DFT results

r²SCAN run on Nb8C (P21/m) finished: volume per atom = 16.7 Å^3/atom
r²SCAN+rVV10 run on Ag5TiS4 (P4/mmm) finished: formation energy per atom = -0.28 eV per atom
r²SCAN run on V2Mn2Fe2Si5 (Ibam) finished: formation energy per atom = -0.41 eV per atom
r²SCAN+rVV10 run on ZnSn2SiO5 (P21) finished: calculated band gap = 2.36 eV
HSE run on K3Mn5Al2TiO16 (P1) finished: calculated min. direct gap = 2.85 eV
r²SCAN+rVV10 run on Fe2CO2F6 (Ima2) finished: site magnetic moment (max.) = 4.00 μ_B, magnetisation μ0M = 0.00 T, ferromagnetic stabilization energy relative to the lowest competing magnetic order = -120.1 meV per magnetic atom
HSE run on o-silicon monophosphide finished: calculated min. direct gap = 1.99 eV; vs experimental value: band gap = 1.71 eV
r²SCAN run on tetragonal Fe2B (I4/mcm), (332) surface finished: work function = 4.62 eV; vs experimental value: Fe2B (I4/mcm): work function = 3.3 eV
r²SCAN+rVV10 run on Ca2SnI3 (P-3m1) finished: theoretical density = 4.23 g/cm³, energy above the convex hull of competing phases = 4 meV/atom, E_coh per atom = 3.57 eV per atom
r²SCAN+rVV10 run on (0001)-oriented BaSn2As2 surface (P63/mmc) finished: surface energy σ = 0.36 J/m^2
r²SCAN+rVV10 run on RhZrTe4 (P-3m1) finished: theoretical density = 7.13 g/cm³, energy above the convex hull of competing phases = 22 meV/atom, E_coh per atom = 4.38 eV per atom, density of states at the Fermi level = 0.37 per eV per atom
r²SCAN run on (110)-oriented VRuAs surface (F-43m) finished: surface energy σ = 2.07 J/m^2
r²SCAN run on SiAs2Se5 (P-1) finished: formation energy per atom = -0.28 eV per atom
r²SCAN run on W3CrPt8 (Cmmm) finished: formation energy per atom = -0.34 eV per atom
r²SCAN run on Y4RhPt6Ge6 (Im-3m) finished: formation energy per atom = -1.02 eV per atom
r²SCAN+rVV10 run on ZrMoO5 (P21/c) finished: magnetic moment = 0.00 Bohr magnetons per atom
r²SCAN run on In2Ta2O5 (C2/m) finished: formation energy per atom = -2.19 eV per atom
r²SCAN run on OsNbO4 (Pc) finished: site magnetic moment (max.) = 0.34 μ_B, magnetisation μ0M = 0.00 T, Fermi-level spin polarization magnitude = 0.00 %, ferromagnetic stabilization energy relative to the lowest competing magnetic order = -24.2 meV per magnetic atom
r²SCAN+rVV10 run on Mg2WSe5 (P1) finished: formation energy per atom = -0.92 eV per atom
r²SCAN+rVV10 run on MgAg4Bi2 (P42/mnm) finished: formation energy per atom = 0.07 eV per atom
r²SCAN run on Zr2Nb3Sn3 (I4/m) finished: magnetic moment = 0.00 Bohr magnetons per atom
r²SCAN run on MgGaIrO5 (P-1) finished: formation energy per atom = -1.66 eV per atom
r²SCAN+D4 run on Sb4As2Te3 (P-3m1) finished: formation energy per atom = -0.04 eV per atom
r²SCAN run on FeCoP (P-62m), (10-10) surface finished: work function = 4.54 eV
r²SCAN+U run on Cu2VO3 (P-1) finished: formation energy per atom = -1.46 eV per atom
r²SCAN+rVV10 run on In2SnS5 (Cm) finished: magnetic moment = 0.00 Bohr magnetons per atom
r²SCAN+rVV10 run on BiGeSe4 (P63/mmc) finished: magnetic moment = 0.00 Bohr magnetons per atom
r²SCAN run on Ba2FeN2 (I4/mmm) finished: theoretical density = 5.46 g/cm³, E_coh per atom = 4.18 eV per atom, density of states at the Fermi level = 0.446 per eV per atom
r²SCAN+U run on hafnium titanate (P-421m) finished: magnetic moment = 0.00 Bohr magnetons per atom
r²SCAN run on Mn2Pd2H (Cmce) finished: compression modulus = 129 GPa
r²SCAN run on (10-14)-oriented zeta-Ta4C3 surface finished: work function = 3.55 eV
r²SCAN run on CmFe2 (Fd-3m) finished: site magnetic moment (max.) = 7.26 μ_B, magnetisation μ0M = 0.72 T, Fermi-level spin polarization magnitude = 71 %, ferromagnetic stabilization energy relative to the lowest competing magnetic order = -155 meV per magnetic atom